Crystal	Symmetry	Case	Functional	Remark	Result	experiment
ZnGeN2	P3m1	(11-20) surface, 6.4 Å film	DFT (PBEsol)	-	ionization potential 5.4 eV	-
hexagonal WSiC2	P63mc, No. 186	neutral W on the Si site (W_Si), simulation box of 32 atoms	DFT (PBEsol)	-	DOS within ~0.4 eV of EF 0.416 states/eV per atom	-
Cu4InGaAl2O8	P2/m	-	revPBE	-	electron effective mass 0.52 m_e	-
SnGe4SeTe4	R3m	-	DFT (r2SCAN)	-	theoretical minimum direct band gap 0.788 eV	-
monoclinic W3MoSe4Te4	Cm, No. 8	neutral W vacancy (V_W) (next to 5 Se and 1 Te), simulation box of 24 atoms	PBE+D3(BJ)	-	theoretical gap between the highest occupied and lowest unoccupied levels 0.000 eV	-
trigonal SnSi2Ge3	P3m1, No. 156	neutral Sn on the Ge site (Sn_Ge) (site 2 of 6), simulation box of 48 atoms	DFT (r2SCAN)	-	average outward displacement of the defect's nearest neighbors 0.111 Å; largest host-atom relaxation distance 0.165 Å	-
triclinic MoAl5	P-1, No. 2	neutral Al vacancy (V_Al) (next to 9 Al and 3 Mo), Mo-rich limit, 36-atom supercell	DFT (PBEsol)	doubtful: it includes the strain energy of another functional's geometry	formation energy E_f 1.1 eV	-
orthorhombic HfVO4	Cmmm, No. 65	In incorporated on the Hf sublattice (In_Hf), 1 out of 4	DFT (PBEsol)	-	DOS within ~0.4 eV of EF 0.326 states/eV per atom; spin polarization near the Fermi level 95.22 %; total spin magnetic moment of the cell 3 μ_B; maximum atom-resolved spin moment 0.716 μ_B	-
orthorhombic Cs2PbSnICl5	Pmmm, No. 47	-	DFT (PBE)	-	ρ 3.771 g/cm3; average distance from each atom to its closest neighbor 3.062 Å; a 5.661 Å; length of lattice vector b 6.153 Å; unit-cell parameter c 11.33 Å; mean separation ⟨d⟩ between chlorine and its 2 closest neighbors 2.880 Å	-
Al3AsSb2	P3m1	(11-20) surface, 6.4 Å film	DFT (PBEsol)	-	ionization potential 5.1 eV	-
WMo3S8	Pmm2	neutral Mo vacancy (site 2 of 3), 24-atom cell, from the pure elements	SevenNet-l3i5+D3(BJ) (machine-learned potential)	-	formation energy E_f 5.0 eV	-
tetragonal BaTiO3	-	-	SevenNet-0 (machine-learned potential)	-	average volume per atom 14 Å^3/atom	volume = 12.86 Å³/atom (diffraction)
Al4TeSeS2	-	sheet	BLYP+D3(BJ)	doubtful	CBM depth below vacuum 3.5 eV	-
ZrHfN2	P4/mmm	neutral N vacancy (next to 4 Hf and 2 Zr), 32-atom cell, from the pure elements	PET-OMat-S (machine-learned potential)	-	formation energy E_f 3.4 eV	-
Pt4SeS7	-	Cl substituting for S (site 1 of 3) in a sheet, 1 in 21	DFT (PBE)	doubtful: the moment doesn't fit the electron count, so bands are partly filled on this k-mesh	total spin magnetic moment of the cell 0.504 μ_B; maximum atom-resolved spin moment 0.051 μ_B	-
rutile-type PdF2	P42/mnm, No. 136	(001) surface plane, 3.5 Å slab	DFT (PBE)	-	surface formation energy 0.5 J/m²	-
rhombohedral NaScSTe	R3m, No. 160	-	DFT (PBEsol)	-	theoretical minimum direct band gap 1.146 eV	-
In2AgSn	P4/mmm	-	DFT (PBEsol)	-	DOS within ~0.2 eV of EF 0.442 states/eV per atom	-
HfTiSi4	Amm2	(010) surface, 7.2 Å film	DFT (PBE)	-	average distance from each atom to its closest neighbor 2.498 Å; geometric slab thickness excluding atomic radii 6.031 Å; closest atom–atom distance 2.371 Å	-
rock-salt YAs	Fm-3m, No. 225	(001) surface plane, 5.8 Å slab	DFT (PBE)	-	workfunction 3.9 eV	-
HfZrO4	P21/m	(010) surface, 3.6 Å film	DFT (PBEsol)	-	average distance from each atom to its closest neighbor 1.980 Å; geometric slab thickness excluding atomic radii 1.920 Å; closest atom–atom distance 1.977 Å	-
Pt3SSe5	Cm	sheet, 2 layers	r2SCAN+rVV10	-	theoretical VBM–CBM gap 0.4 eV	-
orthorhombic TiPtSi	Pnma, No. 62	(001) surface plane, 7.4 Å slab	DFT (PBE)	-	average distance from each atom to its closest neighbor 2.494 Å; geometric slab thickness excluding atomic radii 5.851 Å; closest atom–atom distance 2.386 Å	-
3R-GaSe	-	sheet, 1L	PBEsol+D3(BJ)	-	ionization potential 5.6 eV	GaSe (phase not stated): ionisation energy = 5.4 eV
trigonal Pd4TeSe7	P3m1, No. 156	-	PET-OMAD-S (machine-learned potential)	-	E_f -0.3 eV atom⁻¹	-
rhombohedral InAl2GaO6	R3, No. 146	-	PBE+D3	doubtful	direction-averaged hole mass mh (harmonic mean) 1.944 m_e	-
monoclinic ZrTiGeSi3	C2, No. 5	(100) surface plane, 4.4 Å slab	DFT (PBE)	-	surface formation energy 1.4 J/m²	-
δ′-Ti2N	-	(100) surface plane, 8.2 Å slab	DFT (PBEsol)	-	DOS within ~0.2 eV of EF 0.637 states/eV per atom	-
hexagonal Ni6CdHg2Pb3	P-6m2, No. 187	-	DFT (r2SCAN)	doubtful: it includes the strain energy of another functional's geometry	E_f 0.1 eV atom⁻¹	-
YBi2O4Br	P4/mmm	Se substituting for Br, 1 in 4	DFT (PBE)	doubtful: the moment doesn't fit the electron count, so bands are partly filled on this k-mesh	theoretical largest gap near EF 0.907 eV; theoretical gap between the highest occupied and lowest unoccupied levels 0.000 eV	-
orthorhombic Co3NiPtCu3Al8	Pmm2, No. 25	-	DFT (PBEsol)	-	mean separation ⟨d⟩ between nickel and its 14 closest neighbors 2.694 Å	-
ZrTiO4	Pnc2	-	DFT (PBE)	-	theoretical largest gap near EF 3.174 eV; theoretical gap between the highest occupied and lowest unoccupied levels 3.174 eV	ZrTiO4 (alloy, Pbcn): band gap = 3.65 eV (diffuse reflectance at room temperature)